Calculations on Sn3Si5 [R3] with optB86b-vdW yield a density of states within about 0.4 eV of the Fermi level of 0.243 states/eV per atom.
With DFT (LDA), we obtain for RuPdGeSi (1 0 0) [P2$_{1}$] (t$_{film}$ = 14.4 Å) a density of states within about 0.2 eV of the Fermi level of 0.319 states/eV per atom.
Calculations on InGaAsBi [R3m] with PET-OMat-S+D3(BJ) (machine-learned potential) yield a formation energy of -0.04 eV/atom.
Calculations on intermetallic NiCu$_{3}$ (11$\bar{2}$0) [R$\bar{3}$m] (t$_{film}$ = 7.4 Å) with DFT (LDA) yield a surface energy of 2.40 J/m2.
With DFT (r2SCAN), we obtain for a freestanding sheet of cadmium titanium chloride CdTiCl$_{6}$ a calculated widest gap near the Fermi level of 2.396 eV and a calculated gap between filled and empty levels of 2.396 eV.
With SevenNet-0 (machine-learned potential), we obtain for ordered NaTa$_{0.5}$Nb$_{0.5}$O$_{3}$ [R3] a shear modulus (Hill average) of 51.44 GPa, a Young's modulus (Hill average) of 133.7 GPa, a highest zone-centre vibration of the computed cell of 899.4 cm⁻¹, an energy of mixing from NaNbO3 and NaTaO3 in the R3c structure of 2.836 meV/atom, a Poisson's ratio (Hill average) of 0.299 and a longitudinal speed of sound in a polycrystal of 5.679 km/s.
Calculations on the hafnium niobium vanadium oxide HfNb$_{2}$VO$_{8}$ [Pmmm] with DFT-PBEsol yield a density of states within about 0.4 eV of the Fermi level of 0.431 states/eV per atom, a spin polarisation near the Fermi level of 56.87 % and a largest spin moment on one atom of 1.796 μB.
With DFT (LDA), we obtain for intermetallic Zr$_{4}$AgCu (1 0 0) [C2/m] (t$_{film}$ = 22.7 Å) a density of states within about 0.2 eV of the Fermi level of 0.958 states/eV per atom.
With DFT-PBEsol, we obtain for CuInSTe [R3m] a lattice constant a of 4.173 Å, a lattice constant c of 20.16 Å, a density of 5.538 g/cm³, a mean distance to the nearest neighbour of 2.423 Å and a shortest distance between two atoms of 2.288 Å.
Calculations on InGa$_{2}$SbAs$_{2}$ (11$\bar{2}$0) [P3m1] (t$_{film}$ = 10.7 Å) with AM05 (remark: doubtful: it includes the strain energy of another functional's geometry) yield a surface energy of 0.49 J/m2.
Calculations on a freestanding sheet of Sb$_{2}$Se$_{3}$ [Pnma] (thickness of 3 layers) with PBE+D3 yield an ionization potential of 4.97 eV. In experiments on Sb2Se3 (orthorhombic, Pbnm setting, Pnma), the ionisation energy is 5.13 eV ((100) face, XPS valence band edge and secondary electron cut-off).
Calculations on the potassium palladium fluoride K$_{2}$PdF$_{6}$ [Fm$\bar{3}$m] with DFT-PBEsol yield a volume of 15.6 Å³/atom. As measured, K2PdF6 (P-3m1) has a volume of 14.68 Å³/atom (diffraction).
With DFT-PBEsol, we obtain for CsCl-type CoGa (1 1 0) (t$_{film}$ = 8.1 Å) a density of states within about 0.2 eV of the Fermi level of 0.822 states/eV per atom.
Calculations on a C atom occupying a N lattice site (C$_{N}$) in scandium tantalum nitride ScTaN$_{2}$ [P6$_{3}$/mmc] (1 of 16 replaced) with DFT (r2SCAN) yield a substitution energy of 2.13 eV.
Calculations on intermetallic RuIr (1 1 0) [P4/mmm] (t$_{film}$ = 9.5 Å) with DFT-PBE yield a density of states within about 0.2 eV of the Fermi level of 1.271 states/eV per atom.
With DFT-PBEsol, we obtain for the (0 1 0) face of cadmium manganese sulfide Cd$_{2}$MnS$_{3}$ [Imm2] (t$_{film}$ = 12.1 Å) an ionization potential of 5.03 eV.